First-principles data

r²SCAN shifted to the HSE06 gap run on SrAu2P4 (Fddd) finished: refractive index n (λ → ∞) = 3.40, electronic contribution to the dielectric constant = 11.6, n at 589 nm = 4.27, long-wavelength birefringence = 0.529, birefringence at 589 nm = 1.038, direct absorption onset at α = 1 μm⁻¹ = 1.27 eV
r²SCAN shifted to the HSE06 gap run on NpNa5O6 (C2/m, no. 12) finished: refractive index n (λ → ∞) = 1.86, electronic contribution to the dielectric constant = 3.46, n at 589 nm = 1.92, long-wavelength birefringence = 0.007, birefringence at 589 nm = 0.004, V-number = 20
r²SCAN+rVV10 shifted to the HSE06 gap run on Rb2VTeSe2 (C2/m) finished: refractive index n (λ → ∞) = 2.23, electronic contribution to the dielectric constant = 4.96, n at 589 nm = 2.53, long-wavelength birefringence = 0.370, birefringence at 589 nm = 0.704, direct absorption onset at α = 1 μm⁻¹ = 2.14 eV
r²SCAN shifted to the HSE06 gap run on Ba2ZnB2O6 (R-3m, no. 166) finished: refractive index n (λ → ∞) = 1.82, electronic contribution to the dielectric constant = 3.30, n at 589 nm = 1.84, long-wavelength birefringence = 0.085, birefringence at 589 nm = 0.089, V-number = 58
r²SCAN+U shifted to the HSE06 gap run on Mn2Fe3Nb(PO4)6 (R3) finished: refractive index n (λ → ∞) = 1.80, electronic contribution to the dielectric constant = 3.24, n at 589 nm = 1.85, long-wavelength birefringence = 0.025, birefringence at 589 nm = 0.024, V-number = 20
r²SCAN+rVV10 shifted to the HSE06 gap run on U2ScNa3Te6 (C2/m, no. 12) finished: refractive index n (λ → ∞) = 2.89, electronic contribution to the dielectric constant = 8.34, n at 589 nm = 2.24, long-wavelength birefringence = 0.597, birefringence at 589 nm = 0.808, direct absorption onset at α = 1 μm⁻¹ = 1.17 eV
r²SCAN shifted to the HSE06 gap run on half-Heusler PbAuSc finished: refractive index n (λ → ∞) = 4.92, electronic contribution to the dielectric constant = 24.2, n at 589 nm = 5.11, direct absorption onset at α = 1 μm⁻¹ = 0.59 eV, computed blueshift of the absorption onset from the bandgap = 0.39 eV, direct absorption onset at α = 10 μm⁻¹ = 1.11 eV
r²SCAN+rVV10 shifted to the HSE06 gap run on BiAuNaK (P2_1/m, no. 11) finished: refractive index n (λ → ∞) = 3.49, electronic contribution to the dielectric constant = 12.2, n at 589 nm = 3.93, long-wavelength birefringence = 1.282, birefringence at 589 nm = 1.806, direct absorption onset at α = 1 μm⁻¹ = 1.26 eV
r²SCAN shifted to the HSE06 gap run on NaPbScF6 (P-31c) finished: refractive index n (λ → ∞) = 1.56, electronic contribution to the dielectric constant = 2.42, n at 589 nm = 1.57, long-wavelength birefringence = 0.006, birefringence at 589 nm = 0.006, V-number = 48
r²SCAN+rVV10 shifted to the HSE06 gap run on PbScInBr6 (P312) finished: refractive index n (λ → ∞) = 2.08, electronic contribution to the dielectric constant = 4.34, n at 589 nm = 2.19, long-wavelength birefringence = 0.057, birefringence at 589 nm = 0.068, V-number = 12
r²SCAN+U+rVV10 shifted to the HSE06 gap run on TiIn2F8 (C2/m, no. 12) finished: refractive index n (λ → ∞) = 1.72, electronic contribution to the dielectric constant = 2.96, n at 589 nm = 1.78, long-wavelength birefringence = 0.159, birefringence at 589 nm = 0.211, V-number = 14
r²SCAN shifted to the HSE06 gap run on tetragonal Zn3P2 finished: refractive index n (λ → ∞) = 3.25, electronic contribution to the dielectric constant = 10.6, n at 589 nm = 3.83, long-wavelength birefringence = 0.022, birefringence at 589 nm = 0.025, direct absorption onset at α = 1 μm⁻¹ = 2.07 eV; vs expt.: refractive index = 3.3 (near-infrared optical measurement)
r²SCAN+rVV10 shifted to the HSE06 gap run on ScAgTlCl6 (C2, no. 5) finished: refractive index n (λ → ∞) = 2.31, electronic contribution to the dielectric constant = 5.32, n at 589 nm = 1.78, long-wavelength birefringence = 0.625, birefringence at 589 nm = 0.556, direct absorption onset at α = 1 μm⁻¹ = 1.18 eV
r²SCAN+rVV10 shifted to the HSE06 gap run on Cs3TaTe2S2 (Fmm2) finished: refractive index n (λ → ∞) = 2.10, electronic contribution to the dielectric constant = 4.39, n at 589 nm = 2.26, long-wavelength birefringence = 0.112, birefringence at 589 nm = 0.221, direct absorption onset at α = 1 μm⁻¹ = 2.73 eV
r²SCAN+rVV10 shifted to the HSE06 gap run on Rb2Li2ThS4 (C2/m) finished: refractive index n (λ → ∞) = 2.08, electronic contribution to the dielectric constant = 4.33, n at 589 nm = 2.16, long-wavelength birefringence = 0.079, birefringence at 589 nm = 0.096, V-number = 17
r²SCAN+rVV10 shifted to the HSE06 gap run on SnAu2BaSeS3 (P1, no. 1) finished: refractive index n (λ → ∞) = 2.60, electronic contribution to the dielectric constant = 6.76, n at 589 nm = 2.87, long-wavelength birefringence = 0.213, birefringence at 589 nm = 0.265, direct absorption onset at α = 1 μm⁻¹ = 2.51 eV
r²SCAN shifted to the HSE06 gap run on PbNpIrO6 (P-31c) finished: refractive index n (λ → ∞) = 2.68, electronic contribution to the dielectric constant = 7.16, n at 589 nm = 3.05, long-wavelength birefringence = 0.348, birefringence at 589 nm = 0.983, direct absorption onset at α = 1 μm⁻¹ = 1.51 eV
r²SCAN+rVV10 shifted to the HSE06 gap run on C10H8N2O4S (P-1, no. 2) finished: refractive index n (λ → ∞) = 1.86, electronic contribution to the dielectric constant = 3.46, n at 589 nm = 1.95, long-wavelength birefringence = 0.547, birefringence at 589 nm = 0.678, V-number = 11
r²SCAN+rVV10 shifted to the HSE06 gap run on Rb3SbH2 (P-1, no. 2) finished: refractive index n (λ → ∞) = 2.05, electronic contribution to the dielectric constant = 4.19, n at 589 nm = 2.33, long-wavelength birefringence = 0.055, birefringence at 589 nm = 0.241, direct absorption onset at α = 1 μm⁻¹ = 2.25 eV
r²SCAN+rVV10 shifted to the HSE06 gap run on ScYBr3 (C2/m, no. 12) finished: refractive index n (λ → ∞) = 2.73, electronic contribution to the dielectric constant = 7.45, n at 589 nm = 1.90, long-wavelength birefringence = 0.167, birefringence at 589 nm = 0.167, direct absorption onset at α = 1 μm⁻¹ = 1.25 eV
r²SCAN+rVV10 shifted to the HSE06 gap run on Ta2Rb3AsS11 (Cc, no. 9) finished: refractive index n (λ → ∞) = 2.36, electronic contribution to the dielectric constant = 5.56, n at 589 nm = 2.53, long-wavelength birefringence = 0.223, birefringence at 589 nm = 0.308, V-number = 8.5
r²SCAN+rVV10 shifted to the HSE06 gap run on C12H16BN6NaS3 (P-1, no. 2) finished: refractive index n (λ → ∞) = 1.79, electronic contribution to the dielectric constant = 3.22, n at 589 nm = 1.84, long-wavelength birefringence = 0.121, birefringence at 589 nm = 0.147, V-number = 22
r²SCAN shifted to the HSE06 gap run on PtFeHf2Sb2 (I-42d, no. 122) finished: refractive index n (λ → ∞) = 3.97, electronic contribution to the dielectric constant = 15.8, n at 589 nm = 5.34, long-wavelength birefringence = 0.043, birefringence at 589 nm = 0.064, direct absorption onset at α = 1 μm⁻¹ = 2.08 eV
r²SCAN+U shifted to the HSE06 gap run on ZnNiFeO(PO4)2 (Pnma) finished: refractive index n (λ → ∞) = 2.67, electronic contribution to the dielectric constant = 7.14, n at 589 nm = 1.49, long-wavelength birefringence = 0.658, birefringence at 589 nm = 0.374, direct absorption onset at α = 1 μm⁻¹ = 1.06 eV
r²SCAN shifted to the HSE06 gap run on LaScIrO6 (P-31c) finished: refractive index n (λ → ∞) = 2.40, electronic contribution to the dielectric constant = 5.75, n at 589 nm = 2.89, long-wavelength birefringence = 0.107, birefringence at 589 nm = 0.283, direct absorption onset at α = 1 μm⁻¹ = 2.20 eV
r²SCAN+rVV10 shifted to the HSE06 gap run on C18H10N4 (C2/c, no. 15) finished: refractive index n (λ → ∞) = 1.81, electronic contribution to the dielectric constant = 3.28, n at 589 nm = 1.87, long-wavelength birefringence = 0.391, birefringence at 589 nm = 0.468, V-number = 18
r²SCAN+U shifted to the HSE06 gap run on Fe4Mn9O24 (Cm, no. 8) finished: refractive index n (λ → ∞) = 2.41, electronic contribution to the dielectric constant = 5.83, n at 589 nm = 2.59, long-wavelength birefringence = 0.038, birefringence at 589 nm = 0.054, direct absorption onset at α = 1 μm⁻¹ = 2.76 eV
r²SCAN shifted to the HSE06 gap run on Mg2AgK3F9 (C2/m, no. 12) finished: refractive index n (λ → ∞) = 1.48, electronic contribution to the dielectric constant = 2.19, n at 589 nm = 1.50, long-wavelength birefringence = 0.055, birefringence at 589 nm = 0.066, direct absorption onset at α = 1 μm⁻¹ = 2.96 eV
r²SCAN shifted to the HSE06 gap run on MgHoDyS4 (Imma, no. 74) finished: refractive index n (λ → ∞) = 2.25, electronic contribution to the dielectric constant = 5.06, n at 589 nm = 2.36, long-wavelength birefringence = 0.000, birefringence at 589 nm = 0.001, direct absorption onset at α = 1 μm⁻¹ = 3.48 eV
r²SCAN+rVV10 shifted to the HSE06 gap run on C26H38CuN4O8 (P1, no. 1) finished: refractive index n (λ → ∞) = 1.58, electronic contribution to the dielectric constant = 2.50, n at 589 nm = 1.60, long-wavelength birefringence = 0.049, birefringence at 589 nm = 0.051, V-number = 54
r²SCAN+rVV10 shifted to the HSE06 gap run on SnMgBaAs2 (Cmc2_1, no. 36) finished: refractive index n (λ → ∞) = 3.10, electronic contribution to the dielectric constant = 9.61, n at 589 nm = 3.71, long-wavelength birefringence = 0.134, birefringence at 589 nm = 0.389, direct absorption onset at α = 1 μm⁻¹ = 1.57 eV
r²SCAN shifted to the HSE06 gap run on MgGa2HfO6 (R3) finished: refractive index n (λ → ∞) = 1.93, electronic contribution to the dielectric constant = 3.71, n at 589 nm = 1.96, long-wavelength birefringence = 0.038, birefringence at 589 nm = 0.040, V-number = 48